Computed values

At the DFT (PBE) level, the (11-20) surface of hexagonal ZnSe (11.9 Å thick film) shows an E_vac − E_VBM of 5.71 eV. Experimentally, ZnSe (F-43m) has an ionisation energy of 6.82 eV (vacuum-cleaved surface). According to DFT (PBE), the (10-10) surface of hexagonal Li3P (10.9 Å thick film) has an E_vac − E_VBM of 3.94 eV. According to DFT (PBE), the (11-20) surface of Al2PSb in R3m (4.1 Å film) has an E_vac − E_VBM of 5.36 eV. At the HSE06 hybrid DFT level, the (311) surface of cubic SrF2 in Fm-3m (13.9 Å film) (remark: doubtful: the cell's symmetry or starting geometry may have kept it from a lower structure) shows an E_vac − E_VBM of 8.31 eV. When SrF2 (Fm-3m) is measured, the ionisation energy is 10.96 eV (printed as work function, Fermi energy plus half the gap). According to DFT-LDA, the (110) surface of InSb (13.7 Å thick film) has an E_vac − E_VBM of 4.68 eV. Measurements on it find an ionisation energy of 4.77 eV (single crystal, (110) face, 300 K, p-type, 5e14 cm-3, photoelectric emission). According to DFT (PBE), the (100) surface of SnO2 in P4_2/nmc, tetragonal (10.8 Å thick film) has an E_vac − E_VBM of 6.66 eV. In experiments on SnO2 (rutile, P42/mnm), the ionisation energy is 8.5 eV. At the DFT (PBE) level, the (001) surface of Sc2AlN3 in C2/m, monoclinic (17.7 Å thick film) shows an E_vac − E_VBM of 3.57 eV. According to r²SCAN+rVV10, the (100) surface of MgZn4S5 in I-4, tetragonal (17.1 Å thick film) has an E_vac − E_VBM of 6.28 eV. At the vdW-DF-cx level, a 2D slab of In2SSe2 (remark: doubtful) shows an E_vac − E_VBM of 6.35 eV. According to PW91, the (11-20) surface of Pb3SSeTe in P3m1, trigonal (10.9 Å thick film) has an E_vac − E_VBM of 4.58 eV. According to DFT (PBE), the (100) surface of rutile (TiO2) (6.9 Å thick film) has an E_vac − E_VBM of 7.79 eV. Experimentally, TiO2 (P42/mnm) has an ionisation energy of 7.36 eV (single crystal, (001) face, photoelectron spectroscopy). At the optB86b-vdW level, the (100) surface of beta-Ga2O3 (6.0 Å thick film) shows an E_vac − E_VBM of 7.23 eV. According to DFT (PBEsol), the (11-20) surface of hexagonal GaP (5.8 Å thick film) has an E_vac − E_VBM of 5.71 eV. Measurements on GaP (F-43m) find an ionisation energy of 5.83 eV (photothreshold). At the vdW-DF-cx level, a 2D slab of GaS shows an E_vac − E_VBM of 6.18 eV. At the BLYP level, the (110) surface of GaAlN2 in P4/mmm, tetragonal (18.6 Å thick film) shows an E_vac − E_VBM of 4.22 eV. According to DFT (PBE), the (001) surface of Ba2MnO3 in C2/c (19.0 Å film) (remark: not the ground state) has an E_vac − E_VBM of 2.17 eV. At the r2SCAN meta-GGA level, the (11-20) surface of LuGaO3 in R3c, rhombohedral (10.8 Å thick film) shows an E_vac − E_VBM of 6.86 eV. At the DFT-LDA level, a sheet of WMoS4 in Pmmn (3 layers) shows an E_vac − E_VBM of 5.26 eV. According to DFT (PBEsol), the (11-20) surface of CdZnSe2 in R3m, rhombohedral (6.2 Å thick film) has an E_vac − E_VBM of 5.65 eV. At the PBE0@PBE level, the (110) surface of zinc-blende AlP in F-43m, cubic (9.7 Å thick film) shows an E_vac − E_VBM of 6.55 eV. At the PBE+D3(BJ) level, the (11-20) surface of InAlPAs in R3m (8.1 Å film) shows an E_vac − E_VBM of 5.21 eV. According to HSE03, a 2D slab of CaBiS2F in P4/nmm, tetragonal (1 ML) has an E_vac − E_VBM of 5.14 eV. According to DFT-LDA, a 2D slab of W2Se3Te in Pmn2_1, orthorhombic (1 ML) (remark: doubtful) has an E_vac − E_VBM of 5.02 eV. According to r²SCAN+rVV10, a 2D slab of alpha-SnS (1 ML) has an E_vac − E_VBM of 4.95 eV. Experiment gives SnS (Pnma) an ionisation energy of 4.71 eV (single crystal, 300 K, XPS).